Formula, Symmetry, System, Theory, Remark, Result, observed
MgAg2SnSe4, I-42m, +0.75% biaxial strain parallel to (110), DFT-HSE06, -, strain normal to the (110) plane -0.694 %, -
Zr8C4O, P-4m2, +1.5% biaxial strain parallel to (001), SevenNet-0 (machine-learned potential), -, volume 16.3 Å³ per atom, -
Sr2CaRhS6, P21/c, -, r2SCAN+rVV10, -, formation energy -1.52 eV per atom, -
ZrVMoN3, I4mm, -, DFT-r2SCAN, "doubtful: a missing or small moment may come from starting with too little spin, or none", density 7.290 g/cm³; mean distance to the nearest neighbour 2.071 Å; lattice constant a 3.061 Å; lattice constant c 13.62 Å; mean distance from the V site to its 6 nearest neighbours 2.252 Å, -
Al2B2N3As, P3m1, on the lattice of Ga2B2N3As, DFT-HSE06, -, density of states within about 0.2 eV of the Fermi level 0.096 states/eV per atom, -
TaTiCo2, P4/mmm, -1.5% uniaxial strain along [001], DFT-r2SCAN, -, lattice constant a 4.388 Å; lattice constant c 2.791 Å; density 10.71 g/cm³; mean distance to the nearest neighbour 2.600 Å; shortest distance from Ta to its first shell of neighbours 2.600 Å; longest distance from Ta to its first shell of neighbours 3.103 Å, -
Ti2MoNi, P4/mmm, -, MS1, -, volume 14.6 Å³ per atom, -
pyrochlore Bi2Sn2O7, -, +2% biaxial strain parallel to (110), DFT-PBEsol, -, "energy relative to the unstrained cell 8.708 meV/atom; mean in-plane stress, positive in tension 5.276 GPa", -
Ag3P11, Cm, -, DFT-r2SCAN, -, hole mass (harmonic mean over directions) 0.353 m_e, -
Y3GaO6, Cmc2_1, -, HLE17, -, theoretical smallest direct gap 4.967 eV, "band gap 5.49 eV (powder, UV-visible absorption)"
alpha-V2O5, Pmmn, -, DFT-HSE06, doubtful: it relaxed to a cell whose proportions differ from the given one's by over 8%, volume 13.5 Å³ per atom, "volume 12.80 Å³/atom (292 K, diffraction)"
CrSCl, Pmmn, -0.5% biaxial strain parallel to (001), rev-vdW-DF2, -, "mean in-plane stress, positive in tension -0.754 GPa", -
In2Al5As4Bi3, R3m, -, N12, doubtful: it includes the strain energy of another functional's geometry, formation energy 0.01 eV per atom, -
Ni2Ga2Se5, P-3m1, -, r2SCAN+rVV10, -, formation energy -0.47 eV per atom, -
C4H3N3, Pc, -, r2SCAN+D3(BJ), -, theoretical band gap 4.56 eV, -
rhombohedral S, R-3, "+2.25% biaxial strain in (0001), no Poisson relaxation", PBEsol+D3, -, electron effective mass 1.37 electron masses, -
Hf4N2O5, I4cm, -, MACE-MPA-0 (machine-learned potential), without LO-TO splitting, highest zone-center phonon 726 cm⁻¹, -
BiTeF, P6_3mc, -, DFT (LDA), -, lowest optical phonon at the zone centre (negative if imaginary) 11.22 cm⁻¹, -
IrRh6In, P4/mmm, -, WC, -, density of states within about 0.2 eV of the Fermi level 0.911 states/eV per atom, -
tialite (Al2TiO5), -, +2% uniaxial strain parallel to [001], HSE06+BSE, -, binding energy of the lowest direct exciton 1.030 eV; energy of the lowest bright exciton 4.009 eV; refractive index at 589 nm with excitons 2.054, "unstrained Al2TiO5 (Cmcm): refractive index 2.025 (at 589 nm, least principal value)"
LaIr2Al2, I4/mmm, -, rev-vdW-DF2, -, volume 19.1 Å³ per atom, -
MoCr3Al2C2, P3m1, "+1% biaxial strain in (10-10), no Poisson relaxation", HSEsol, -, "density of states within about 0.2 eV of the Fermi level 0.343 states/eV per atom; energy relative to the unstrained cell 3.765 meV/atom; mean in-plane stress, positive in tension 5.393 GPa", -
KFeHf2O6, Amm2, -, WC, not the ground state, largest spin moment on one atom 3.978 μB, -
TaIr3Ga2, P4/mmm, 5 GPa, DFT-HSE06, -, bulk modulus 298 GPa, -
Hf4Pt3Pd, Pm, -, r2SCAN+rVV10, -, volume 18.4 Å³ per atom, -
Co3Pb, Cmcm, -, DFT-PBEsol, -, density 11.85 g/cm³; mean distance to the nearest neighbour 2.414 Å; lattice constant a 7.103 Å; lattice constant b 8.089 Å; lattice constant c 3.745 Å; mean distance from the Pb site to its 10 nearest neighbours 2.681 Å, -
Sr2CoO3Cl, P4/nmm, FM, DFT-PBEsol, -, density of states within about 0.4 eV of the Fermi level 0.566 states/eV per atom; spin polarisation near the Fermi level -48.38 %; largest spin moment on one atom 1.861 μB, "Sr2CoO3Cl (P4/nmm): ordered moment 2.82 μB (for Co, at 3 K, by neutron diffraction, on a powder)"
Ta3VMoC5, Cm, -, MS0, doubtful: it includes the strain energy of another functional's geometry, formation energy -0.30 eV per atom, -
WRuCu, I4mm, -, MACE-MPA-0 (machine-learned potential), -, volume 13.7 Å³ per atom, -
Y3Pd2Cd, P4/mmm, -, DFT-HSE06, doubtful: it includes the strain energy of another functional's geometry, formation energy -0.80 eV per atom, -
Sr2Pt4AgP3, P-4m2, -, PET-MAD-S 1.6 (machine-learned potential), -, lowest optical phonon at the zone centre (negative if imaginary) 20.91 cm⁻¹, -
WCu4, I4/m, -, SevenNet-l3i5 (machine-learned potential), -, volume 12.6 Å³ per atom, -